DFT-PBEsol gives tetragonal Ni3Co3IrMo (P-4m2) a ΔHf of 0.0 eV/atom.
DFT-r2SCAN gives monoclinic GaIn3P3Sb (Cm) (+3% uniaxial strain along [010], other dimensions held) a strain energy of 7.535 meV atom⁻¹ and a σ (uniaxial, tension positive) of 3.015 GPa.
SOGGA gives tetragonal GaCr7 (I4/mmm) (remark: doubtful) a density of states within about 0.2 eV of the Fermi energy of 0.551 states/eV per atom, a spin polarization near the Fermi level of 6.32 % and a largest local spin magnetic moment μ_spin of 1.197 μ_B.
SevenNet-l3i5 (machine-learned potential) predicts that rhombohedral ZnNiSrSi (R3m) has a C44 of 21.63 GPa, a Poisson's ratio (Hill) of 0.300, an isotropic aggregate VP of 4.556 km/s, a vt (polycrystal) of 2.434 km/s and a Debye temperature (elastic) of 297.6 K.
optB86b-vdW gives rhombohedral Nb3HfO8 (R-3m) (+2% biaxial strain in the (0001) plane) a theoretical energy gap of 0.0 eV.
rev-vdW-DF2 predicts that Pb2SeBr2 (R-3m) has a ΔHf of -0.9 eV/atom.
DFT (LDA) predicts that Hf3TaP4 (P3m1) has a theoretical energy gap of 0.0 eV.
r2SCAN+D3(BJ) predicts that monoclinic C4H3RuO4P (Cc) (remark: doubtful) has an electron effective mass m* of 4.39 m₀.
DFT-PBEsol predicts that rhombohedral SnCd4S4Te (R3m) (remark: doubtful) has a density of states within about 0.2 eV of the Fermi energy of 0.142 states/eV per atom.
DFT-r2SCAN gives orthorhombic CoIr5Ta2 (Amm2) (+1% biaxial strain in the (001) plane, other dimensions held) a density of states within about 0.2 eV of the Fermi energy of 0.449 states/eV per atom, a strain energy of 6.991 meV atom⁻¹ and a direction-averaged in-plane stress σip (positive for tension) of 7.653 GPa.
DFT-HSE06 gives SrCa5Te6 (C2/m) (remark: doubtful: it includes the strain energy of another functional's geometry) a ΔHf of -1.9 eV/atom.
r2SCAN0+SOC gives orthorhombic ZrK3NaSe2S2 (Cmm2) an onset energy of strong light absorption (abs. coeff. 10/μm) of 4.877 eV, a spectral reflectance at 589 nm of 5.666 %, a refractive index n (λ = 589 nm) of 1.625, an Im(ñ) at 589 nm of 0.000, a refractive index n (λ = 193 nm) of 1.584 and an Im(ñ) at 193 nm of 0.824.
DFT-PBEsol predicts that SnSi3C2Ge2 (Cm) has a density of states within about 0.2 eV of the Fermi energy of 0.244 states/eV per atom.
DFT-PBEsol gives tetragonal Zn3MgSr4 (I41/amd) a ΔHf of -0.1 eV/atom.
PET-OMat-S+D3(BJ) (machine-learned potential) gives monoclinic Ni2Pd2TiZr2As4 (Pm) (+1.5% biaxial strain in the (001) plane) a strain energy of 5.274 meV atom⁻¹ and a direction-averaged in-plane stress σip (positive for tension) of 3.387 GPa.
PBEsol+D3 gives In2S3 (Cc) (-3% uniaxial strain along [010]) a theoretical energy gap of 1.7 eV. Experimentally, unstrained In2S3 (I41/amd) has a band gap of 2.12 eV (powder, optical characterisation).
DFT (LDA) gives Mg3Pb4S3Se4 (R3m) (remark: doubtful: the gap is so narrow that the bands may be inverted) an electron effective mass m* of 0.28 m₀.
TPSS predicts that trigonal ZnCoCa2O2S2 (P3m1) has a magnetic moment per atom of 0.4 μ_B/atom.
sX-LDA gives orthorhombic Sn2CdMgO4 (Pmm2) an onset energy of strong light absorption (abs. coeff. 10/μm) of 1.564 eV, a spectral reflectance at 589 nm of 25.60 %, a refractive index n (λ = 589 nm) of 2.580, an Im(ñ) at 589 nm of 1.026, a refractive index n (λ = 193 nm) of 1.646 and an Im(ñ) at 193 nm of 1.207.
GW (G0W0 from HSE06) gives orthorhombic InAg2F5 (Cmcm) (-1% biaxial strain in the (010) plane) a theoretical direct band gap of 4.640 eV.
DFT-r2SCAN gives tetragonal CuLaSb2O7Cl (P4/mmm) (at 12 GPa) a (V − V0)/V0 of -7.148 %.
r2SCAN-L gives monoclinic Ni3HfSi4 (Pm) (-3% biaxial strain in the (010) plane) an average volume per atom of 13 Å³/atom.
HISS predicts that Zn4NiAuGa2 (P4/mmm) has a theoretical energy gap of 0.0 eV.
DFT-PBEsol predicts that monoclinic GaIrCaSrO6 (Cm) (-1% uniaxial strain along [001]) has a largest local spin magnetic moment μ_spin of 0.887 μ_B, a strain energy of 0.813 meV atom⁻¹ and a σ (uniaxial, tension positive) of -2.068 GPa.